* nickel monoxide (NiO) in P4₂/mnm, #136: GGA-PBEsol density of electronic states g(E) within roughly 0.2 eV on either side of the Fermi level 1.107 states/eV per atom
* Sr₃Ru₂SnO₉ in Cmmm, #65: GGA-PBE lattice constant a 5.690 Å, lattice parameter b 17.05 Å, lattice constant c 4.019 Å, calculated density 6.200 g/cm^3, mean NN distance 2.157 Å, shortest Sn–X distance (X in the first shell) 2.009 Å
* In₂YAlN₄ in P3m1, #156, +2.25% biaxial strain in the (0001) plane, other dimensions held: PET-OMAD-S (machine-learned potential) strain energy per atom 13.37 meV atom⁻¹, mean in-plane normal stress in the tension-positive convention 6.230 GPa
* niobium subcarbide (Nb₂C) in P3̄m1, #164, at 3 GPa: GGA-PBE density of electronic states g(E) within roughly 0.2 eV on either side of the Fermi level 0.455 states/eV per atom, Fermi-surface average of v_F 2.996 10⁵ m/s, unscreened plasma energy in the basal plane 2.982 eV, directionally averaged resistivity–mean free path product 21.30 10⁻¹⁶ Ω m², (ρλ)_ab 21.89 10⁻¹⁶ Ω m², ρ_0λ along c 20.23 10⁻¹⁶ Ω m²
* Cd₃F₂Br₄ in I4/mmm, #139, +1.6% biaxial strain in the (001) plane: HSE06@PBE theoretical min. direct gap 2.886 eV
* perovskite barium zirconium trisulfide, +3% biaxial strain in the (100) plane: HSE06@PBE theoretical band-gap energy 1.7 eV; vs experimental value: unstrained BaZrS3 (orthorhombic perovskite, Pnma): band gap = 1.96 eV (single crystal, 80 K, photoluminescence)
* wurtzite AlN in P63mc, at 9 GPa: GGA-PBEsol effective mass of electrons 0.31 mₑ
* KNbSe₃ in R3m, #160: GGA-PBE lowest zone-center optical phonon frequency (negative if imaginary) 39.75 cm⁻¹
* Cs₂LiInCl₆ in R3̄m, #166: MACE-MPA-0 (machine-learned potential) volume per atom 30 Å3/atom; vs experimental value: volume = 28.02 Å³/atom (diffraction)
* Pb₂TiSnO₆ in Pmm2, #25, +2% biaxial strain in the (100) plane, other dimensions held: GGA-PBEsol effective mass of electrons 0.57 mₑ
* Zn₂GeSiN₄ in Pc, #7: PET-MAD-S 1.6 (machine-learned potential) volume per atom 11 Å3/atom
* CoTi in Pm-3m: GGA-PBEsol calculated density 7.006 g/cm^3, mean NN distance 2.543 Å, lattice constant a 2.936 Å, average distance from the Ti site to its 8 nearest neighbors 2.543 Å; vs experimental value: a = 2.991 Å (bcc, X-ray diffraction)
* Sc₂In₂AlN₅ in R3m, #160, -2.25% uniaxial strain along [0001], other dimensions held: LAK effective mass of electrons 0.53 mₑ
* Lu₄IrAuAg₂ in R3̄m, #166: PET-OMAD-S (machine-learned potential) ΔE_f -0.6 eV/atom
* MoSeO₄ in P2/m, #10: GGA-PBE total magnetic moment per atom 0.0 Bohr magnetons per atom
* BiAgO2 in R-3m: optB88-vdW volume per atom 19 Å3/atom
* klockmannite copper monoselenide, +2.4% biaxial strain in the (0001) plane, other dimensions held: LDA mean NN distance 2.370 Å, shortest Se–X distance (X in the first shell) 2.316 Å, maximum first-shell Se–neighbour separation r_max 2.428 Å
* Ta₂PdS₆, 2D sheet, +1% biaxial strain in its plane: GGA-PBE density of electronic states g(E) within roughly 0.2 eV on either side of the Fermi level 0.102 states/eV per atom, strain energy per atom 2.282 meV atom⁻¹, mean normal membrane stress (tension positive) 1.157 N/m
* ordered Sr₀.₅Ca₀.₅F₂ in P4/mmm, #123: GGA-PBE ε(0) 8
* PdNi₇ in Pmmm, #47, +1.5% biaxial strain in the (001) plane: LDA density of electronic states g(E) within roughly 0.2 eV on either side of the Fermi level 1.813 states/eV per atom, spin polarization around the Fermi energy -78.93 %, maximum site-projected spin moment 0.684 μ_B
* WMoC in Pnc2, #30, +3% uniaxial strain along [100]: GGA-PBEsol volume per atom 12 Å3/atom
* Bi2FeAlO6 in P4/mmm, at 1.5 GPa: GGA-PBEsol lattice constant a 3.749 Å, lattice constant c 7.571 Å, calculated density 9.311 g/cm^3, mean NN distance 2.031 Å, shortest O–X distance (X in the first shell) 1.875 Å, maximum first-shell O–neighbour separation r_max 1.905 Å
* wurtzite zinc telluride in P6₃mc, #186, +2.4% biaxial strain in the (0001) plane: PBE+D3(BJ) strain energy per atom 9.359 meV atom⁻¹, mean in-plane normal stress in the tension-positive convention 2.338 GPa
* NaGdGa₆ in P4/mmm, #123: LDA total magnetic moment per atom 0.9 Bohr magnetons per atom
* EuIn₂Al₂ in Imm2, #44: LAK (remark: doubtful) density of electronic states g(E) within roughly 0.2 eV on either side of the Fermi level 0.263 states/eV per atom, spin polarization around the Fermi energy 17.27 %
* WSSe in P6̄m2, #187, +4.5% biaxial strain in the (0001) plane, other dimensions held: PBE0@PBE theoretical band-gap energy 1.2 eV; vs experimental value: WSSe (P3m1): optical gap = 1.9 eV (film, 1 layer, 0 K, photoluminescence)
* zirconium oxide (ZrO₂) in P4₂/nmc, #137, -2.25% uniaxial strain along [110]: GGA-PBEsol ε(0) 43; vs experimental value: unstrained ZrO2 (tetragonal, P42/nmc): static permittivity = 26 (ceramic, 298 K, at 100 kHz)
* PbHfS₃ in Pnma, #62, -1% uniaxial strain along [010]: SevenNet-l3i5 (machine-learned potential) strain energy per atom 0.583 meV atom⁻¹, uniaxial stress (tension positive) -0.755 GPa
* HgInGaTe₄ in I4̄, #82: GGA-PBE ΔE_f -0.3 eV/atom
* Co3Pd in C2/m, +1.5% biaxial strain in the (001) plane: WC total magnetic moment per atom 1.4 Bohr magnetons per atom
* GeSi₅ in C2/m, #12, -1.5% uniaxial strain along [010]: Tersoff (force field) strain energy per atom 2.064 meV atom⁻¹, uniaxial stress (tension positive) -2.116 GPa
* Cd2SnSiO6 in R3: GGA-PBEsol theoretical band-gap energy 1.6 eV